Computed values

With SevenNet-l3i5 (machine-learned potential), we obtain for ordered Ba$_{0.5}$Ca$_{0.5}$HfO$_{3}$ (space group No. 25) a heat of formation of -3.3 eV/atom.

With GGA-PBEsol, we obtain for elpasolite Cs$_{2}$NaSmCl$_{6}$ (at 8 GPa) a net magnetization of 0.5 Bohr magnetons per atom.

Calculations on Co1 Fe9 Mn2 (space group No. 187) (-3% uniaxial strain along [0001]) with GGA-PBEsol yield a cell parameter a of 2.450 Å, a unit-cell edge length c of 22.46 Å, a density ρ of 9.549 g/cm³, an average nearest-neighbor distance ⟨d$_{NN}$⟩ of 2.339 Å, a distance from manganese to the closest atom in its first coordination shell of 2.348 Å and a first-shell Mn bond distance (max.) of 2.450 Å.

With HSE, we obtain for YAl6BN8 (space group P3m1) a volume of 11 Å^3/atom.

Calculations on InAl5As3Bi3 (space group P3m1) (on the lattice of InAl5As3Sb3) with SOGGA11-X yield a theoretical electronic band gap of 1.9 eV.

With LDA, we obtain for Cl5 H1 Si2 (space group No. 14) (+2.4% uniaxial strain along [001]) a hole conductivity effective mass (directional harmonic mean) of 3.294 m0.

Calculations on BaIrRhP2 (space group I-4m2) with r²SCAN (remark: without LO-TO splitting) yield a top zone-centre optical mode of 417 cm-1.

With GGA-PBEsol, we obtain for Ca2 I2 O2 Zn1 (space group No. 12) a CBM effective mass of 0.32 m0.

Calculations on C$_{20}$H$_{8}$Se$_{2}$ (space group No. 14) with SevenNet-0+D3(BJ) (machine-learned potential) (remark: doubtful: it relaxed to a cell whose proportions differ from the given one's by over 8%; without LO-TO splitting) yield a top zone-centre optical mode of 3215 cm-1.

With PET-OMat-S (machine-learned potential), we obtain for Co1 Ru4 Ti2 W1 (space group No. 12) a minimum optical phonon frequency ω$_{min}$ at the Γ point (imaginary modes negative) of -95.68 cm-1.

With GW (G0W0@HSE06), we obtain for N (space group No. 136) a theoretical electronic band gap of 13.6 eV. In experiments on N2 (Pa-3), the optical gap is 8.5 eV (film, 6 K, VUV absorption).

With GGA-PBEsol, we obtain for C1 Ga1 V3 (space group No. 221) a volume of 12 Å^3/atom.

With SCAN+rVV10, we obtain for ordered CdW$_{0.5}$Mo$_{0.5}$N$_{2}$ (space group No. 187) a mean density of states in a window of roughly ±0.2 eV centred on E$_{F}$ of 0.107 states/eV per atom.

With PET-OMat-S (machine-learned potential), we obtain for As4 Ga4 Hg1 S1 (space group No. 160) (-2.4% biaxial strain in the (10-10) plane) a strain energy E$_{s}$ of 10.78 meV/atom and an average of the two in-plane principal stresses (tension taken as positive) of -3.038 GPa.

With HISS, we obtain for Cu4 Ir1 Nb1 (space group No. 216) a minimum optical phonon frequency ω$_{min}$ at the Γ point (imaginary modes negative) of 92.74 cm-1.

With GGA-PBEsol, we obtain for In3AlP3As (space group Pmm2) (on the lattice of Ga3AlP3As) a theoretical electronic band gap of 1.0 eV.

With rVV10, we obtain for C$_{10}$H$_{6}$S$_{2}$ (space group No. 2) (at 4 GPa) a minimum optical phonon frequency ω$_{min}$ at the Γ point (imaginary modes negative) of 55.90 cm-1.

Calculations on Ta3NbO10 (space group P1) (+3% uniaxial strain along [100], other dimensions held) with PET-OMat-S+D3(BJ) (machine-learned potential) yield a strain energy E$_{s}$ of 6.997 meV/atom and a uniaxial stress σ (positive in tension) of 6.005 GPa.

With HSE, we obtain for Ag3 Ba2 O6 Y1 (space group No. 123) (at 16 GPa) a mean density of states in a window of roughly ±0.4 eV centred on E$_{F}$ of 0.074 states/eV per atom.

With PET-OMAD-S+D3(BJ) (machine-learned potential), we obtain for Al2 Se3 (space group No. 33) (-1.6% uniaxial strain along [100]) a strain energy E$_{s}$ of 1.607 meV/atom and a uniaxial stress σ (positive in tension) of -1.558 GPa.

With r²SCAN, we obtain for ordered GaSe$_{0.75}$S$_{0.25}$ (space group No. 186) (remark: doubtful) a CBM effective mass of 0.18 m0.

With vdW-DF-cx, we obtain for Rb2LaInO4 (space group P2/m) (remark: without LO-TO splitting) a top zone-centre optical mode of 475 cm-1.

With LDA, we obtain for As1 Li3 Se4 (space group No. 215) a volume of 22 Å^3/atom.

With optB88-vdW, we obtain for Al1 As3 Ga1 In4 N3 (space group No. 8) a mean density of states in a window of roughly ±0.4 eV centred on E$_{F}$ of 0.172 states/eV per atom.

Calculations on Al2 N1 P1 Ti6 (space group No. 12) with HSE yield a mean density of states in a window of roughly ±0.2 eV centred on E$_{F}$ of 0.469 states/eV per atom.

With rev-vdW-DF2, we obtain for Mn1 Te4 Ti1 (space group No. 164) a volume of 26 Å^3/atom.

Calculations on Au1 Li1 Ti1 (space group No. 107) with r²SCAN (remark: not the ground state) yield a volume of 16 Å^3/atom.

With HSE, we obtain for PdFe5B2 (space group Immm) (no spin) (remark: doubtful: it includes the strain energy of another functional's geometry) a ΔE relative to the FM-initialized calculation of 1525 meV per Fe atom.

Calculations on C$_{5}$H$_{4}$P$_{2}$O$_{3}$Se$_{2}$ (space group No. 2) with DD-r2SCANH yield a theoretical lowest direct band-gap energy E$_{dir}$ of 3.810 eV.

With optB88-vdW, we obtain for Ge3 Sr1 Zn4 (space group No. 123) a heat of formation of -0.2 eV/atom.

With rVV10, we obtain for C18H12As4 (space group P-1) (remark: doubtful: the cells may differ in a second way, such as a distortion that only some of them made, so their differences needn't come from the stated change) a hole conductivity effective mass (directional harmonic mean) of 0.867 m0.

Calculations on B3 Cr5 (space group No. 140) with optB86b-vdW yield a mean density of states in a window of roughly ±0.4 eV centred on E$_{F}$ of 0.826 states/eV per atom.